Q: What does r2SCAN+rVV10 give for a V_Cs× center in orthorhombic Cs2Pd2CoS4 (Fmmm) (36-atom cell)?
A: The computed largest energy gap near the Fermi level is 0.467 eV and the computed highest occupied to lowest unoccupied eigenvalue gap is 0.000 eV.

Q: What does HSE06 hybrid DFT give for monoclinic In2Ga2SnO8 (C2/m)?
A: The computed largest energy gap near the Fermi level is 3.265 eV and the computed highest occupied to lowest unoccupied eigenvalue gap is 3.265 eV.

Task: estimate the DFT-LDA result for a F_i× center in monoclinic ordered Mg0.75Cd0.125Zn0.125O (C2/m) (32-atom cell) (remark: doubtful).
Answer: computed largest energy gap near the Fermi level 0.977 eV

Q: What does LC-ωPBE give for Sb substituting for Se (site 5 of 6) in Cd3Hg2ZnSe6 (Pm) (1 in 12) (remark: doubtful: the run may have ended in a false, metastable or unconverged electronic or spin state)?
A: The computed largest energy gap near the Fermi level is 1.404 eV, the computed highest occupied to lowest unoccupied eigenvalue gap is 0.000 eV, the total spin moment m_s of the cell is 0.000 Bohr magnetons and the highest spin magnetic moment among all atomic sites is 0.001 Bohr magnetons.

Task: estimate the DFT (PBEsol) result for a neutral Cl interstitial in CsRbK2Cl4 (P2/m) (32-atom cell).
Answer: computed largest energy gap near the Fermi level 3.532 eV and computed highest occupied to lowest unoccupied eigenvalue gap 0.667 eV

Task: estimate the r2SCAN+D3(BJ)-ATM result for Rb2OsF2Br4 (C2/m).
Answer: computed largest energy gap near the Fermi level 0.966 eV and computed highest occupied to lowest unoccupied eigenvalue gap 0.966 eV

Task: estimate the GW (G₀W₀@PBEsol) result for a Se_Te center (site 6 of 7) in monoclinic ordered WS0.25Te1.75 (Pm) (1 in 14).
Answer: computed largest energy gap near the Fermi level 0.932 eV and computed highest occupied to lowest unoccupied eigenvalue gap 0.932 eV

Task: estimate the r2SCAN meta-GGA result for a neutral P-on-As antisite (site 1 of 3) in Ga8PAs7 (Fmm2) (32-atom cell).
Answer: computed largest energy gap near the Fermi level 1.145 eV and computed highest occupied to lowest unoccupied eigenvalue gap 1.145 eV

Q: What does r2SCAN+rVV10 give for triclinic ScAu3O6 (P-1)?
A: The computed largest energy gap near the Fermi level is 1.275 eV and the computed highest occupied to lowest unoccupied eigenvalue gap is 1.275 eV.

Q: What does GW (G₀W₀@r2SCAN) give for orthorhombic MgP2 (Cmce)?
A: The computed largest energy gap near the Fermi level is 1.360 eV and the computed highest occupied to lowest unoccupied eigenvalue gap is 1.360 eV.

Task: estimate the r2SCAN meta-GGA result for tetragonal BaMg2Sb2 (I4/mmm).
Answer: computed largest energy gap near the Fermi level 0.744 eV and computed highest occupied to lowest unoccupied eigenvalue gap 0.744 eV

Q: What does B3LYP give for a Ni_Hg center in hexagonal mercury monoxide (1 in 12)?
A: The computed largest energy gap near the Fermi level is 2.065 eV, the computed highest occupied to lowest unoccupied eigenvalue gap is 2.065 eV, the total spin moment m_s of the cell is 2 Bohr magnetons and the highest spin magnetic moment among all atomic sites is 1.663 Bohr magnetons.
In the lab, undoped HgO (Pnma) shows a band gap of 2.2 eV (at an unstated temperature).

Task: estimate the DD-PBE0 result for monoclinic ordered Cd0.4Zn0.6S0.2Se0.8 (C2).
Answer: computed largest energy gap near the Fermi level 2.120 eV and computed highest occupied to lowest unoccupied eigenvalue gap 2.120 eV

Task: estimate the HSE06 hybrid DFT result for hexagonal tungstia (WO3) (P6_3/mcm).
Answer: computed largest energy gap near the Fermi level 2.358 eV and computed highest occupied to lowest unoccupied eigenvalue gap 2.358 eV
As measured, WO3 (P21/c) has a band gap of 2.7 eV (indirect).

Task: estimate the M08-HX result for a Mn_Zn center (site 4 of 5) in monoclinic CdZn5O6 (Pm) (1 in 10) (remark: doubtful).
Answer: computed largest energy gap near the Fermi level 4.077 eV and computed highest occupied to lowest unoccupied eigenvalue gap 4.077 eV

Task: estimate the DFT-LDA result for HgGa2Se2Te2 (C2).
Answer: computed largest energy gap near the Fermi level 0.585 eV and computed highest occupied to lowest unoccupied eigenvalue gap 0.585 eV

Task: estimate the HISS result for a Nb_Cd center in wurtz-stannite Cu2CdSiSe4 (1 in 4) (remark: doubtful).
Answer: computed largest energy gap near the Fermi level 0.961 eV

Task: estimate the HSE06 hybrid DFT result for orthorhombic bismuth orthotantalate (BiTaO4) (Pnc2).
Answer: computed largest energy gap near the Fermi level 4.482 eV and computed highest occupied to lowest unoccupied eigenvalue gap 4.482 eV
In the lab, BiTaO4 (phase not stated) shows a band gap of 2.7 eV.

Q: What does DFT (PBEsol) give for HfSeH2 (R3m)?
A: The computed largest energy gap near the Fermi level is 0.343 eV and the computed highest occupied to lowest unoccupied eigenvalue gap is 0.343 eV.

Task: estimate the HSE06 hybrid DFT result for a neutral As vacancy (8-fold site) in CsMg4As3 (P4/mmm) (32-atom cell) (remark: doubtful).
Answer: computed largest energy gap near the Fermi level 0.594 eV and total spin moment m_s of the cell 1 Bohr magnetons

Task: estimate the HSE06 hybrid DFT result for a Ga_Si center in monoclinic Ag2SiSeTe2 (Cm) (1 in 6).
Answer: computed largest energy gap near the Fermi level 1.021 eV and computed highest occupied to lowest unoccupied eigenvalue gap 0.000 eV

Task: estimate the DFT (PBEsol) result for a Li_Si center (site 2 of 3) in HP2-silicon(IV) sulfide (P2_1/c) (1 in 12).
Answer: computed largest energy gap near the Fermi level 1.319 eV and computed highest occupied to lowest unoccupied eigenvalue gap 0.568 eV

Q: What does evGW0@r2SCAN give for a V_P× center (site 5 of 5) in monoclinic Ba2P7I (P2_1/m) (40-atom cell)?
A: The computed largest energy gap near the Fermi level is 1.442 eV and the computed highest occupied to lowest unoccupied eigenvalue gap is 1.442 eV.

Task: estimate the DFT (PBEsol) result for an As_N center in rhombohedral Y3NO3 (R-3m) (1 in 4).
Answer: computed largest energy gap near the Fermi level 1.394 eV and computed highest occupied to lowest unoccupied eigenvalue gap 1.394 eV